compound, symmetry, case, theory, remark, result, expt.
(011)-oriented triclinic LiLuHf4Zr15O39 surface, "P1, No. 1", -, DFT-r2SCAN, -, specific surface energy 1.26 J m⁻², -
triclinic LiMnPd14S16, "P1, No. 1", -, DFT-r2SCAN, -, density 6.11 g cm⁻³; formation energy ΔEcp relative to the most competing phases 31 meV atom⁻¹; energy of cohesion 3.94 eV atom⁻¹, -
hexagonal BaAl2As2, "P6_3/mmc, No. 194", -, r2SCAN+rVV10, -, volume per atom 26.1 Å³/atom, -
(110)-oriented cubic YNi7O12 surface, "Im-3, No. 204", -, DFT-r2SCAN, "on the second side of (110), next to Ni and O", DFT-r2SCAN energy of side-by-side H2 dissociation products -1.27 eV, -
(110)-oriented monoclinic TaNb4S4 surface, "Pm, No. 6", -, DFT-r2SCAN, -, specific surface energy 1.25 J m⁻², -
monoclinic InAlI4, "P2_1/m, No. 11", -, r2SCAN+rVV10, -, modulus of elasticity in shear 5 GPa; Young's modulus E 14 GPa, -
tetragonal ScHfCN, "P4/mmm, No. 123", neutral Va(Sc), DFT-r2SCAN, -, ΔM_tot per vacancy 0.84 Bohr magnetons, -
RuC, F-43m, interstitial H, "r2SCAN, against HSE06's band edges", -, "depth of the donor charge transition level from the CBM 0.23 eV; acceptor charge transition level referenced to the VBM 1.06 eV; deepest defect transition level, from the nearer of the VBM and CBM 0.23 eV; formation energy of H_i⁺ at the VBM 0.84 eV", -
tetragonal CaMgHf2O6, "P4_2/nmc, No. 137", -, DFT-r2SCAN, -, volume per atom 12.0 Å³/atom, -
hexagonal Y3CuSiSe7, "P6_3, No. 173", As(Se), DFT-r2SCAN, -, room-temperature linewidth of the acceptor emission band 0.35 eV, -
tetragonal BaSrF4, "P4/mmm, No. 123", -, DFT-r2SCAN, -, volume per atom 17.9 Å³/atom, -
tetragonal CaY4AgAlBi, "P4/mbm, No. 127", -, DFT-r2SCAN, -, bulk modulus K 55 GPa, -
cubic CaLaPt4, "F-43m, No. 216", -, DFT-r2SCAN, -, volume per atom 19.3 Å³/atom, -
(0001)-oriented rhombohedral Sc3AgSb2Te2 surface, "R3m, No. 160", -, DFT-r2SCAN, -, specific surface energy 0.34 J m⁻², -
Rb4Sc19In10, P-3m1, -, r2SCAN+rVV10, the magnetic order is undecided, highest magnetic moment on any atom 0.44 Bohr magnetons; spontaneous magnetization 0.09 T; absolute value of the spin polarization at EF 77 %; energy gain of the FM state over the most stable alternative spin configuration 0.0 meV per magnetic atom, -
tetragonal Hf2ZnGeSb2, "P-4m2, No. 115", -, DFT-r2SCAN, -, enthalpy of formation -0.35 eV atom⁻¹, -
triclinic Cd(NH3)4C2O4, "P-1, No. 2", -, r2SCAN+rVV10, -, net magnetization 0.00 μB/atom, -
(10-12)-oriented trigonal NaAg2Y3F12 surface, "P3, No. 143", -, DFT-r2SCAN, -, specific surface energy 0.67 J m⁻², -
monoclinic Li8Hf7N12, "C2/m, No. 12", -, DFT-r2SCAN, -, net magnetization 0.00 μB/atom, -
tetragonal CsCuZnTe2, "I-4m2, No. 119", -, DFT-r2SCAN, -, net magnetization 0.00 μB/atom, -
CaIn2O4, Fd-3m, -, DFT-HSE06, -, theoretical energy gap 3.57 eV, "CaIn2O4 (orthorhombic, Pnma): band gap 3.88 eV (powder, diffuse reflectance)"
rhombohedral Sc3HfZrCN4, "R3m, No. 160", -, DFT-r2SCAN, -, volume per atom 11.8 Å³/atom, -
tetragonal TlAcW2O8, "I-4, No. 82", -, DFT-r2SCAN, -, enthalpy of formation -2.57 eV atom⁻¹, -
tetragonal Cu2SiO4, "I4_1/amd, No. 141", -, r2SCAN+U, -, modulus of elasticity in shear 62 GPa; Young's modulus E 158 GPa, -
triclinic SrY15In15SiO48, "P1, No. 1", -, DFT-HSE06, -, density 6.41 g cm⁻³, -
(010)-oriented monoclinic Be2BPN4 surface, "Pc, No. 7", -, DFT-r2SCAN, -, ionization energy 6.64 eV, -
rhombohedral Ni2Te, "R3m, No. 160", -, DFT-r2SCAN, -, density 8.04 g cm⁻³; formation energy ΔEcp relative to the most competing phases 86 meV atom⁻¹; energy of cohesion 3.91 eV atom⁻¹; electronic DOS g(EF) 0.89 per eV per atom, -
monoclinic Li2CaLuMgAlN4, "P2_1/c, No. 14", -, DFT-HSE06, -, theoretical energy gap 2.84 eV, -
cubic ZrSiO4, "Ia-3d, No. 230", -, "a learned potential, on slabs that it relaxed and DFT didn't", -, "⟨γ⟩_Wulff (MLIP-relaxed slabs, not DFT-relaxed) 1.32 J m⁻²; Wulff area fraction of the main facet family from slabs relaxed with a machine-learning potential but not with DFT 89 %; flatness of the equilibrium crystal shape from slabs relaxed with a machine-learning potential rather than DFT 1; Wulff shape elongation (MLIP-relaxed slabs, no DFT relaxation) 1; ECS sphericity from MLFF-relaxed slabs without DFT relaxation 0.93", -
tetragonal Ti3Cd2Al, "P4mm, No. 99", -, DFT-r2SCAN, the magnetic order is undecided, highest magnetic moment on any atom 0.58 Bohr magnetons; spontaneous magnetization 0.00 T; absolute value of the spin polarization at EF 0.00 %, -
(001)-oriented triclinic Na2S2O7 surface, "P-1, No. 2", -, DFT-r2SCAN, -, specific surface energy 0.17 J m⁻², -
monoclinic Cs2HfTe3, "P2_1/c, No. 14", elements: metals, r2SCAN+rVV10, -, formation energy E_f of the most favorable swap defect between two different elements 1.93 eV, -